DFT results

Compound  Space group  Case  Functional  Remark  Result  experiment
Sn2HfSiO6  R3  sheet, 1 layer  rMS-RPBEl  -  electron affinity χ 1.48 eV  -
Ta5W6Mo  Immm  (001) slab, 6.8 Å film  HSEsol  -  work function Φ 4.99 eV  -
BiTaO4  P-1  -  DD-PBE0  -  calculated largest Eg near the Fermi energy 4.450 eV; calculated occupied-unoccupied gap 4.450 eV  band gap 3.06 eV (powder, UV-vis diffuse reflectance)
BaN6  P21/m  (010) slab, 6.5 Å film  HSE06 hybrid DFT  -  calculated smallest direct gap 4.932 eV  -
Hf4CuZn  P4/mcc  neutral Hf-on-Cu antisite, 24-atom cell  r2SCAN meta-GGA  -  maximum host-atom displacement 0.092 Å  -
Hg3Zn5S4Te4  Pm  chlorine atom occupying a tellurium lattice site (site 4 of 4), 1 in 8  DFT (PBEsol)  -  substitution energy 0.02 eV  -
VAl4O7  Cmcm  neutral aluminum vacancy (site 2 of 2), 48-atom cell  r²SCAN+D3(BJ)  -  calculated largest Eg near the Fermi energy 0.481 eV; calculated occupied-unoccupied gap 0.364 eV  -
LaH2I  P-3m1  sheet, 2 layers  HSE06+D3  -  electron affinity χ 3.48 eV  -
W4Mo5  I4/mmm  (110) slab, 20.0 Å film  DFT-LDA  -  work function Φ 4.88 eV  -
Y3Zn2Ga4  C2/m  cadmium atom occupying a gallium lattice site (next to 2 Ga and 1 Zn), 1 in 12  SevenNet-0 (machine-learned potential)  -  substitution energy 0.55 eV  -
Ba2As  I4/mmm  -  optB88-vdW  doubtful: it includes the strain energy of another functional's geometry  heat of formation -0.91 eV atom⁻¹  -
MoRuAl  I4mm  mercury atom occupying an aluminum lattice site, 1 in 9  r²SCAN+SOC  -  N(E) within ~0.4 eV of EF 0.520 states/eV per atom  -
rock-salt HfC  -  -  vdW-DF3-opt1  -  N(E) within ~0.4 eV of EF 0.142 states/eV per atom  -
delafossite CuGaO2  R-3m  ruthenium atom occupying a gallium lattice site, 25% Ru  r2SCAN meta-GGA  doubtful  calculated largest Eg near the Fermi energy 0.340 eV  undoped CuGaO2 (R-3m): band gap 2.55 eV (powder, optical absorption)
CuInGa3  P21/m  (010) slab, 7.8 Å film  HSE06 hybrid DFT  doubtful: it includes the strain energy of another functional's geometry  surface energy 0.67 J m⁻²  -
Fe2Sc4Si3Ge  Cm  -  MACE-MPA-0 (machine-learned potential)  -  cell volume per atom 16.3 Å³/atom  -
Pd3Ag4  Immm  (100) slab, 7.0 Å film  DFT-LDA  -  work function Φ 4.95 eV  -
TeAsCl  Cmc21  -  DD-r²SCANH  -  calculated Eg 1.85 eV  -
ScIn4Ga3N8  Cm  -  r2SCAN meta-GGA  -  a 12.44 Å; b 3.395 Å; c-axis lattice parameter 11.84 Å  -
TiPt3  I4/mmm  (100) surface, 3.9 Å film  PET-OMAD-S (machine-learned potential)  -  surface energy 2.34 J m⁻²  -
RhPt2Zn4  I4/mmm  aluminum atom occupying a zinc lattice site, 12.5% Al  r2SCAN meta-GGA  -  N(E) within ~0.4 eV of EF 0.268 states/eV per atom  -
Au5Cu  -  (100) film, about 10 Å thick, with Pd for the outermost Au  WC  -  calculated Eg 0.00 eV  -
KNaGe2As2  P3m1  (11-20) slab, 5.7 Å film  HSE06 hybrid DFT  -  calculated Eg 1.33 eV  -
W2FeB2  P4/mbm  copper atom occupying an iron lattice site, 1 in 6  r2SCAN meta-GGA  -  substitution energy 0.96 eV  -
CuSe2Cl  P21/c  sheet, 1 layer  r²SCAN+D3(BJ)-ATM  -  electron affinity χ 4.73 eV  -
Zn3AsPO8  P1  -  PBEsol+U  -  polycrystalline P-wave velocity 5.354 km/s; transverse acoustic velocity vT in polycrystalline form 2.837 km/s; Debye characteristic temperature from elastic data 416.2 K  -
PuPt2Si2  Cmme  Ga substituting for Si (4-fold site), 1 in 12  PET-OMat-S (machine-learned potential)  not the ground state  substitution energy 0.33 eV  -
Co4Ni5Cu  Cm  -  HSE06 hybrid DFT  doubtful: it includes the strain energy of another functional's geometry  heat of formation -0.03 eV atom⁻¹  -
ordered Ba0.5Sr0.125Ca0.375  P4/mmm  neutral strontium interstitial, 32-atom cell, from the pure elements  r²SCAN+D3(BJ)  -  energy of formation 1.10 eV  -
BaAgSi  Immm  (100) slab, 8.9 Å film  BLYP  -  work function Φ 2.36 eV  -
Pu3Ga  Pm-3m  (111) slab, 7.7 Å film  DFT (PBEsol)  not the ground state  work function Φ 3.31 eV  -
InAl3As3Sb  R3m  -  r2SCAN meta-GGA  -  electron effective mass 0.10 m_e  -